First-principles data

HSE06 hybrid DFT run on Ga2 S1 Te2 in #44 finished: average volume per atom = 29 Å³/atom
r2SCAN meta-GGA run on Mg2CoAl in P63/mmc finished: average volume per atom = 16 Å³/atom
DFT-LDA run on tantalum niobium nitride (TaNb5N6) in #146 finished: computed bandgap = 0.0 eV
HSE03 run on Rb3TaS4 in I-43m, on the lattice of Rb3TaSe4 finished: computed bandgap = 3.4 eV
r2SCAN meta-GGA run on strontium lead tin oxide (SrPbSn2O6) in #132 finished: average volume per atom = 13 Å³/atom
PBEsol+DMFT run on intermetallic LuNiIn2 in #63 finished: largest long-lived d-shell local moment in the paramagnetic state = 0.031 μ_B, largest instantaneous d-electron local moment = 0.980 μ_B, quasiparticle mass enhancement = 1.080
r2SCAN+D3(BJ) run on C28H12F4N4O2S2 in #2, pressurized to 4 GPa (remark: doubtful: two programs disagree under rVV10) finished: hole conductivity effective mass (directional harmonic mean) = 0.880 m0
PET-OMat-S (machine-learned potential) run on iron silicide (Fe5Si) in #189 finished: average volume per atom = 11 Å³/atom
B1WC run on Ag3Cu3P2S8 in P1 finished: computed minimum direct band gap = 2.463 eV; vs measured: Ag1.5Cu1.5PS4 (alloy, Pmn21): band gap = 2.37 eV (diffuse reflectance)
HSE06 hybrid DFT run on BaMnNiAs2 in I-4m2, spins up-up-down finished: computed bandgap = 0.0 eV
r2SCAN meta-GGA run on PdCo3SiGe3 in Cm finished: unit-cell edge length a = 11.65 Å, unit-cell edge length b = 3.589 Å, c lattice constant = 5.432 Å, ρ = 8.161 g/cm3, avg. NN distance r_NN = 2.318 Å, conventional unit cell angle β = 108.6 deg
r2SCAN meta-GGA run on MgGa2Te4 in C2 finished: energy at which optical absorption first reaches 10 per micrometre = 2.332 eV, reflectance R at λ = 589 nm = 31.80 %, refractive index at 589 nm = 3.585, 589 nm extinction coefficient = 0.078, refractive index at 193 nm = 1.514, 193 nm extinction coefficient = 2.229
r2SCAN+D3(BJ) run on C12H12N2S2 in P-1 finished: hole conductivity effective mass (directional harmonic mean) = 1.901 m0
SOGGA run on lead tin sulfide (Pb7SnS8) in #225 finished: average volume per atom = 25 Å³/atom
GW (G0W0@r2SCAN) run on gold chloride (AuCl3) in #14, biaxially strained by +2.25% in the (001) plane, cell otherwise fixed finished: computed minimum direct band gap = 3.412 eV, optical transition energy (median) = 8.206 eV
PET-MAD-S 1.6 (machine-learned potential) run on magnesium silver chloride (Mg2AgCl5) in #63 finished: E_form = -1.7 eV/atom
MACE-MPA-0 (machine-learned potential) run on intermetallic Zr2Pd7 in #12 finished: average volume per atom = 17 Å³/atom
HSE12 run on NaPb2GaO4 in I-42m finished: average volume per atom = 17 Å³/atom
DFT (PBEsol) run on barium iron lead oxide (Ba3Fe2PbO9) in #164 finished: average volume per atom = 13 Å³/atom
v2-sregTM run on C1 V2 in #164 finished: avg. Fermi velocity v_F = 2.268 10⁵ m/s
r2SCAN meta-GGA run on intermetallic HfPtNi2Al4 in #160 finished: average volume per atom = 15 Å³/atom
PBEsol+DMFT run on intermetallic V4W3 in #139 finished: largest long-lived d-shell local moment in the paramagnetic state = 0.223 μ_B, largest instantaneous d-electron local moment = 1.847 μ_B, quasiparticle mass enhancement = 1.189
DFT (PBEsol) run on ordered MgCd0.25Hg0.75LaIn in #215 finished: wavenumber of the lowest-lying optical phonon at the Brillouin zone centre (negative if imaginary) = 32.11 cm-1
DFT (PBEsol) run on K1 Lu2 O1 P2 Rb1 in #107 finished: E_form = -1.5 eV/atom
DD-r2SCANH run on ordered Zr0.5Ti0.5PdSi in #160, (11-20)-plane biaxial strain: +0.8% finished: computed minimum direct band gap = 1.577 eV, optical transition energy (median) = 3.113 eV
r2SCAN meta-GGA run on ordered Cd0.125Zn0.875O in #156, (11-20)-plane biaxial strain: -2% finished: strain energy E_s = 5.439 meV per atom, half-trace of the in-plane stress tensor (compression negative) = -3.318 GPa
DFT (PBEsol) run on intermetallic CoInNi4 in #6 finished: ρ = 9.489 g/cm3, avg. NN distance r_NN = 2.447 Å, unit-cell edge length a = 4.318 Å, unit-cell edge length b = 2.668 Å, c lattice constant = 6.214 Å, conventional unit cell angle β = 92.91 deg
r2SCANh run on Mg3 Se4 Te2 Zn3 in #156 finished: computed bandgap = 1.8 eV
PET-OMat-S (machine-learned potential) run on copper bismuth sulfide (CuBiS2) in #166 finished: average volume per atom = 20 Å³/atom; vs measured: CuBiS2 (Pnma): volume = 21.85 Å³/atom (diffraction)
PET-MAD-S 1.6 (machine-learned potential) run on At1 In1 in #225 finished: elastic modulus C11 = 45.09 GPa, elastic modulus C12 = 6.35 GPa, elastic modulus C44 = -1.28 GPa
DFT (PBEsol) run on Ge1 Ni1 Rh1 Si3 in #8 finished: average volume per atom = 15 Å³/atom
GW (G0W0@HSE06) run on magnesium nickel oxide (Mg2NiO3) in #164 finished: computed bandgap = 6.1 eV